With r2SCAN+rVV10, we obtain for Nb2Co2InSb (P-4m2, tetragonal) (temperature: 300) a κ_L along the highest-κ direction at 300 K (r2SCAN, BTE) of 19.32 W/m·K, an isotope-pure κ_ph at T = 300 K, averaged over directions (BTE, r2SCAN) of 19.11 W/m·K, a r2SCAN BTE 4ph share of heat-carrying phonon scattering at T = 300 K of 3.5 %, a thermal-conductivity-weighted median phonon mean free path at 300 K from r2SCAN BTE calculations of 50.3 nm, a lattice thermal conductivity along the a axis at 300 K from the Boltzmann transport equation with r2SCAN of 19.32 W/m·K and a phonon thermal conductivity along b at 300 K from r²SCAN Boltzmann transport calculations of 19.32 W/m·K.
Calculations on TiSn2O6 (P42/mnm) (temperature: 300) with r2SCAN yield a κ_L along the highest-κ direction at 300 K (r2SCAN, BTE) of 20.91 W/m·K, an isotope-pure κ_ph at T = 300 K, averaged over directions (BTE, r2SCAN) of 19.21 W/m·K, a r2SCAN BTE 4ph share of heat-carrying phonon scattering at T = 300 K of 3.8 %, a thermal-conductivity-weighted median phonon mean free path at 300 K from r2SCAN BTE calculations of 62.8 nm, a lattice thermal conductivity along the a axis at 300 K from the Boltzmann transport equation with r2SCAN of 17.59 W/m·K and a phonon thermal conductivity along b at 300 K from r²SCAN Boltzmann transport calculations of 17.59 W/m·K.
Calculations on YBiTeO6 (P2_12_12_1, orthorhombic) (temperature: 300) with r2SCAN yield a κ_L along the highest-κ direction at 300 K (r2SCAN, BTE) of 2.04 W/m·K, an isotope-pure κ_ph at T = 300 K, averaged over directions (BTE, r2SCAN) of 1.70 W/m·K, a r2SCAN BTE 4ph share of heat-carrying phonon scattering at T = 300 K of 6.9 %, a thermal-conductivity-weighted median phonon mean free path at 300 K from r2SCAN BTE calculations of 22.0 nm, a lattice thermal conductivity along the a axis at 300 K from the Boltzmann transport equation with r2SCAN of 2.04 W/m·K and a phonon thermal conductivity along b at 300 K from r²SCAN Boltzmann transport calculations of 1.28 W/m·K.
Calculations on Cd2Sn2SbP3 (C2) with r2SCAN+rVV10 yield a κ_L along the highest-κ direction at 300 K (r2SCAN, BTE) of 9.25 W/m·K.
With r2SCAN+rVV10, we obtain for alphaII-vanadium oxyphosphate a κ_L along the highest-κ direction at 300 K (r2SCAN, BTE) of 13.38 W/m·K.
With r2SCAN, we obtain for Mg4HgCd3Zn4As8 (C2/c, monoclinic) a κ_L along the highest-κ direction at 300 K (r2SCAN, BTE) of 0.55 W/m·K.
Calculations on AuS (gold monosulfide) (P2_1/c, monoclinic) (temperature: 300) with r2SCAN+rVV10 yield a κ_L along the highest-κ direction at 300 K (r2SCAN, BTE) of 8.92 W/m·K, an isotope-pure κ_ph at T = 300 K, averaged over directions (BTE, r2SCAN) of 6.48 W/m·K, a r2SCAN BTE 4ph share of heat-carrying phonon scattering at T = 300 K of 12.8 %, a thermal-conductivity-weighted median phonon mean free path at 300 K from r2SCAN BTE calculations of 48.8 nm, a lattice thermal conductivity along the a axis at 300 K from the Boltzmann transport equation with r2SCAN of 8.71 W/m·K and a phonon thermal conductivity along b at 300 K from r²SCAN Boltzmann transport calculations of 3.90 W/m·K.
With r2SCAN, we obtain for GaGeCN (P3m1) (temperature: 300) a κ_L along the highest-κ direction at 300 K (r2SCAN, BTE) of 187.61 W/m·K, an isotope-pure κ_ph at T = 300 K, averaged over directions (BTE, r2SCAN) of 260.24 W/m·K, a r2SCAN BTE 4ph share of heat-carrying phonon scattering at T = 300 K of 2.9 %, a thermal-conductivity-weighted median phonon mean free path at 300 K from r2SCAN BTE calculations of 457.2 nm, a lattice thermal conductivity along the a axis at 300 K from the Boltzmann transport equation with r2SCAN of 187.61 W/m·K and a phonon thermal conductivity along b at 300 K from r²SCAN Boltzmann transport calculations of 187.61 W/m·K.
Calculations on AgMg2GaSe4 (I-42m, tetragonal) with r2SCAN+rVV10 yield a κ_L along the highest-κ direction at 300 K (r2SCAN, BTE) of 2.44 W/m·K.
With r2SCAN, we obtain for ThOs4As10P2 (C2/m) (temperature: 300) a κ_L along the highest-κ direction at 300 K (r2SCAN, BTE) of 6.55 W/m·K, an isotope-pure κ_ph at T = 300 K, averaged over directions (BTE, r2SCAN) of 5.81 W/m·K, a r2SCAN BTE 4ph share of heat-carrying phonon scattering at T = 300 K of 5.2 %, a thermal-conductivity-weighted median phonon mean free path at 300 K from r2SCAN BTE calculations of 31.6 nm, a lattice thermal conductivity along the a axis at 300 K from the Boltzmann transport equation with r2SCAN of 5.51 W/m·K and a phonon thermal conductivity along b at 300 K from r²SCAN Boltzmann transport calculations of 6.55 W/m·K.
Calculations on BeV4Se7S (R3m) (temperature: 300) with r2SCAN (remark: without scattering by spins) yield a κ_L along the highest-κ direction at 300 K (r2SCAN, BTE) of 10.05 W/m·K, an isotope-pure κ_ph at T = 300 K, averaged over directions (BTE, r2SCAN) of 10.07 W/m·K, a lattice thermal conductivity along the a axis at 300 K from the Boltzmann transport equation with r2SCAN of 9.82 W/m·K, a phonon thermal conductivity along b at 300 K from r²SCAN Boltzmann transport calculations of 9.82 W/m·K and a lattice thermal conductivity along [001] at 300 K obtained by solving the BTE with r2SCAN force constants of 10.05 W/m·K.
With r2SCAN+rVV10, we obtain for In2TeS4 (I4/m, tetragonal) a κ_L along the highest-κ direction at 300 K (r2SCAN, BTE) of 4.57 W/m·K.
Calculations on Cs3RbPb2Si2 (P-42c, tetragonal) (temperature: 300) with r2SCAN yield a κ_L along the highest-κ direction at 300 K (r2SCAN, BTE) of 0.15 W/m·K, an isotope-pure κ_ph at T = 300 K, averaged over directions (BTE, r2SCAN) of 0.14 W/m·K, a r2SCAN BTE 4ph share of heat-carrying phonon scattering at T = 300 K of 19.7 %, a thermal-conductivity-weighted median phonon mean free path at 300 K from r2SCAN BTE calculations of 7.9 nm, a lattice thermal conductivity along the a axis at 300 K from the Boltzmann transport equation with r2SCAN of 0.15 W/m·K and a phonon thermal conductivity along b at 300 K from r²SCAN Boltzmann transport calculations of 0.15 W/m·K.
Calculations on Ge2SiO6 (P42/mnm) (temperature: 300, grain: 20) with r2SCAN yield a κ_L along the highest-κ direction at 300 K (r2SCAN, BTE) of 42.00 W/m·K, an isotope-pure κ_ph at T = 300 K, averaged over directions (BTE, r2SCAN) of 38.16 W/m·K, a r2SCAN BTE 4ph share of heat-carrying phonon scattering at T = 300 K of 1.9 %, a thermal-conductivity-weighted median phonon mean free path at 300 K from r2SCAN BTE calculations of 89.6 nm, a lattice thermal conductivity along the a axis at 300 K from the Boltzmann transport equation with r2SCAN of 33.65 W/m·K and a phonon thermal conductivity along b at 300 K from r²SCAN Boltzmann transport calculations of 33.65 W/m·K.
With r2SCAN+rVV10, we obtain for ordered Hg0.5Cd0.5S (I-42d, tetragonal) (temperature: 300) a κ_L along the highest-κ direction at 300 K (r2SCAN, BTE) of 0.72 W/m·K, an isotope-pure κ_ph at T = 300 K, averaged over directions (BTE, r2SCAN) of 0.66 W/m·K, a r2SCAN+rVV10 four-phonon scattering fraction for heat-carrying modes at 300 K of 40 %, a thermal-conductivity-weighted median phonon mean free path at 300 K from r2SCAN BTE calculations of 5.0 nm, a lattice thermal conductivity along the a axis at 300 K from the Boltzmann transport equation with r2SCAN of 0.63 W/m·K and a phonon thermal conductivity along b at 300 K from r²SCAN Boltzmann transport calculations of 0.63 W/m·K.
With r2SCAN, we obtain for Lu6TcO12 (R-3) (temperature: 300) (remark: without scattering by spins) a κ_L along the highest-κ direction at 300 K (r2SCAN, BTE) of 2.64 W/m·K, an isotope-pure κ_ph at T = 300 K, averaged over directions (BTE, r2SCAN) of 2.25 W/m·K, a lattice thermal conductivity along the a axis at 300 K from the Boltzmann transport equation with r2SCAN of 2.06 W/m·K, a phonon thermal conductivity along b at 300 K from r²SCAN Boltzmann transport calculations of 2.06 W/m·K and a lattice thermal conductivity along [001] at 300 K obtained by solving the BTE with r2SCAN force constants of 2.64 W/m·K.
Calculations on Mg2Zr5O12 (P-1) (temperature: 300) with r2SCAN yield a κ_L along the highest-κ direction at 300 K (r2SCAN, BTE) of 5.03 W/m·K, an isotope-pure κ_ph at T = 300 K, averaged over directions (BTE, r2SCAN) of 4.20 W/m·K, a r2SCAN BTE 4ph share of heat-carrying phonon scattering at T = 300 K of 9.6 %, a thermal-conductivity-weighted median phonon mean free path at 300 K from r2SCAN BTE calculations of 32.8 nm, a lattice thermal conductivity along the a axis at 300 K from the Boltzmann transport equation with r2SCAN of 4.06 W/m·K and a phonon thermal conductivity along b at 300 K from r²SCAN Boltzmann transport calculations of 4.96 W/m·K.
Calculations on La3Sc2Ga3O12 (lanthanum scandium gallium garnet) (Ia-3d, cubic) (temperature: 300) with r2SCAN yield a κ_L along the highest-κ direction at 300 K (r2SCAN, BTE) of 6.80 W/m·K, an isotope-pure κ_ph at T = 300 K, averaged over directions (BTE, r2SCAN) of 6.84 W/m·K, a r2SCAN BTE 4ph share of heat-carrying phonon scattering at T = 300 K of 3.0 %, a thermal-conductivity-weighted median phonon mean free path at 300 K from r2SCAN BTE calculations of 189.8 nm, a lattice thermal conductivity along the a axis at 300 K from the Boltzmann transport equation with r2SCAN of 6.80 W/m·K and a phonon thermal conductivity along b at 300 K from r²SCAN Boltzmann transport calculations of 6.80 W/m·K.
With r2SCAN, we obtain for Y2IrO6 (P2_1/c, monoclinic) (temperature: 300, grain: 50) (remark: without scattering by spins) a κ_L along the highest-κ direction at 300 K (r2SCAN, BTE) of 4.83 W/m·K, an isotope-pure κ_ph at T = 300 K, averaged over directions (BTE, r2SCAN) of 3.73 W/m·K, a lattice thermal conductivity along the a axis at 300 K from the Boltzmann transport equation with r2SCAN of 4.00 W/m·K, a phonon thermal conductivity along b at 300 K from r²SCAN Boltzmann transport calculations of 4.83 W/m·K and a lattice thermal conductivity along [001] at 300 K obtained by solving the BTE with r2SCAN force constants of 2.59 W/m·K.
Calculations on Cu2ZnGeTe4 (Pc) (temperature: 300) with r2SCAN+rVV10 yield a κ_L along the highest-κ direction at 300 K (r2SCAN, BTE) of 8.46 W/m·K, an isotope-pure κ_ph at T = 300 K, averaged over directions (BTE, r2SCAN) of 8.29 W/m·K, a r2SCAN BTE 4ph share of heat-carrying phonon scattering at T = 300 K of 17.0 %, a thermal-conductivity-weighted median phonon mean free path at 300 K from r2SCAN BTE calculations of 143.9 nm, a lattice thermal conductivity along the a axis at 300 K from the Boltzmann transport equation with r2SCAN of 8.42 W/m·K and a phonon thermal conductivity along b at 300 K from r²SCAN Boltzmann transport calculations of 7.72 W/m·K. Experimentally, Cu2ZnGeTe4 (I-4) has a thermal conductivity of 3.8 W/(m K) (295 K, less the electrons' part, lattice part).
With r2SCAN, we obtain for Sr2LaNb4SbO8 (P2_1/m, monoclinic) (temperature: 300) a κ_L along the highest-κ direction at 300 K (r2SCAN, BTE) of 12.87 W/m·K, an isotope-pure κ_ph at T = 300 K, averaged over directions (BTE, r2SCAN) of 8.99 W/m·K, a r2SCAN BTE 4ph share of heat-carrying phonon scattering at T = 300 K of 4.3 %, a thermal-conductivity-weighted median phonon mean free path at 300 K from r2SCAN BTE calculations of 21.9 nm, a lattice thermal conductivity along the a axis at 300 K from the Boltzmann transport equation with r2SCAN of 12.87 W/m·K and a phonon thermal conductivity along b at 300 K from r²SCAN Boltzmann transport calculations of 12.45 W/m·K.
Calculations on Be3SiAs2Te2 (P-4m2) (temperature: 300, grain: 100) with r2SCAN+rVV10 yield a κ_L along the highest-κ direction at 300 K (r2SCAN, BTE) of 79.17 W/m·K, an isotope-pure κ_ph at T = 300 K, averaged over directions (BTE, r2SCAN) of 89.99 W/m·K, a r2SCAN BTE 4ph share of heat-carrying phonon scattering at T = 300 K of 11.5 %, a thermal-conductivity-weighted median phonon mean free path at 300 K from r2SCAN BTE calculations of 197.2 nm, a lattice thermal conductivity along the a axis at 300 K from the Boltzmann transport equation with r2SCAN of 79.17 W/m·K and a phonon thermal conductivity along b at 300 K from r²SCAN Boltzmann transport calculations of 79.17 W/m·K.
With r2SCAN+rVV10, we obtain for Sr2GeI2 (P2_1/m, monoclinic) (temperature: 300) a κ_L along the highest-κ direction at 300 K (r2SCAN, BTE) of 1.52 W/m·K, an isotope-pure κ_ph at T = 300 K, averaged over directions (BTE, r2SCAN) of 0.99 W/m·K, a r2SCAN BTE 4ph share of heat-carrying phonon scattering at T = 300 K of 8.9 %, a thermal-conductivity-weighted median phonon mean free path at 300 K from r2SCAN BTE calculations of 12.6 nm, a lattice thermal conductivity along the a axis at 300 K from the Boltzmann transport equation with r2SCAN of 0.83 W/m·K and a phonon thermal conductivity along b at 300 K from r²SCAN Boltzmann transport calculations of 1.52 W/m·K.
Calculations on YZrCoNiSb2 (R3m, rhombohedral) (temperature: 300) with r2SCAN yield a κ_L along the highest-κ direction at 300 K (r2SCAN, BTE) of 11.33 W/m·K, an isotope-pure κ_ph at T = 300 K, averaged over directions (BTE, r2SCAN) of 10.95 W/m·K, a r2SCAN BTE 4ph share of heat-carrying phonon scattering at T = 300 K of 6.0 %, a thermal-conductivity-weighted median phonon mean free path at 300 K from r2SCAN BTE calculations of 28.8 nm, a lattice thermal conductivity along the a axis at 300 K from the Boltzmann transport equation with r2SCAN of 11.33 W/m·K and a phonon thermal conductivity along b at 300 K from r²SCAN Boltzmann transport calculations of 11.33 W/m·K.
Calculations on In4TeSe2 (Pnnm) with r2SCAN+rVV10 yield a κ_L along the highest-κ direction at 300 K (r2SCAN, BTE) of 1.20 W/m·K.
Calculations on wolframite indium tantalate (P2/c, monoclinic) with r2SCAN yield a κ_L along the highest-κ direction at 300 K (r2SCAN, BTE) of 16.04 W/m·K.
Calculations on Zr2Co2SnTe (P-4m2, tetragonal) (temperature: 300, grain: 50) with r2SCAN+rVV10 yield a κ_L along the highest-κ direction at 300 K (r2SCAN, BTE) of 20.82 W/m·K, an isotope-pure κ_ph at T = 300 K, averaged over directions (BTE, r2SCAN) of 22.07 W/m·K, a r2SCAN BTE 4ph share of heat-carrying phonon scattering at T = 300 K of 4.3 %, a thermal-conductivity-weighted median phonon mean free path at 300 K from r2SCAN BTE calculations of 38.5 nm, a lattice thermal conductivity along the a axis at 300 K from the Boltzmann transport equation with r2SCAN of 20.36 W/m·K and a phonon thermal conductivity along b at 300 K from r²SCAN Boltzmann transport calculations of 20.36 W/m·K.
Calculations on BaZrTe3 (Pnma, orthorhombic) (temperature: 300) with r2SCAN+rVV10 yield a κ_L along the highest-κ direction at 300 K (r2SCAN, BTE) of 1.39 W/m·K, an isotope-pure κ_ph at T = 300 K, averaged over directions (BTE, r2SCAN) of 1.23 W/m·K, a r2SCAN BTE 4ph share of heat-carrying phonon scattering at T = 300 K of 9.2 %, a thermal-conductivity-weighted median phonon mean free path at 300 K from r2SCAN BTE calculations of 4.5 nm, a lattice thermal conductivity along the a axis at 300 K from the Boltzmann transport equation with r2SCAN of 1.28 W/m·K and a phonon thermal conductivity along b at 300 K from r²SCAN Boltzmann transport calculations of 1.39 W/m·K.
Calculations on CdGa2SnAs4 (I-42m, tetragonal) with r2SCAN+rVV10 yield a κ_L along the highest-κ direction at 300 K (r2SCAN, BTE) of 12.26 W/m·K and a Δκ_L/κ_L from natural to isotopically pure composition (r2SCAN+vdW, 300 K) of 1.8 %.
With r2SCAN, we obtain for ZnAlP2N5 (Cm, monoclinic) (temperature: 300, grain: 20) a κ_L along the highest-κ direction at 300 K (r2SCAN, BTE) of 48.42 W/m·K, an isotope-pure κ_ph at T = 300 K, averaged over directions (BTE, r2SCAN) of 26.85 W/m·K, a r2SCAN BTE 4ph share of heat-carrying phonon scattering at T = 300 K of 8.9 %, a thermal-conductivity-weighted median phonon mean free path at 300 K from r2SCAN BTE calculations of 47.6 nm, a lattice thermal conductivity along the a axis at 300 K from the Boltzmann transport equation with r2SCAN of 15.39 W/m·K and a phonon thermal conductivity along b at 300 K from r²SCAN Boltzmann transport calculations of 48.42 W/m·K.
Calculations on wurtzite magnesium sulphide (P6_3mc, hexagonal) (temperature: 300) with r2SCAN+rVV10 yield a κ_L along the highest-κ direction at 300 K (r2SCAN, BTE) of 40.40 W/m·K, an isotope-pure κ_ph at T = 300 K, averaged over directions (BTE, r2SCAN) of 40.89 W/m·K, a r2SCAN BTE 4ph share of heat-carrying phonon scattering at T = 300 K of 14.2 %, a thermal-conductivity-weighted median phonon mean free path at 300 K from r2SCAN BTE calculations of 66.8 nm, a lattice thermal conductivity along the a axis at 300 K from the Boltzmann transport equation with r2SCAN of 37.85 W/m·K and a phonon thermal conductivity along b at 300 K from r²SCAN Boltzmann transport calculations of 37.85 W/m·K.
Calculations on LiTmMgS3 (Imm2) (temperature: 300) with r2SCAN+rVV10 yield a κ_L along the highest-κ direction at 300 K (r2SCAN, BTE) of 4.68 W/m·K, an isotope-pure κ_ph at T = 300 K, averaged over directions (BTE, r2SCAN) of 3.80 W/m·K, a r2SCAN BTE 4ph share of heat-carrying phonon scattering at T = 300 K of 11.7 %, a thermal-conductivity-weighted median phonon mean free path at 300 K from r2SCAN BTE calculations of 24.2 nm, a lattice thermal conductivity along the a axis at 300 K from the Boltzmann transport equation with r2SCAN of 4.55 W/m·K and a phonon thermal conductivity along b at 300 K from r²SCAN Boltzmann transport calculations of 4.68 W/m·K.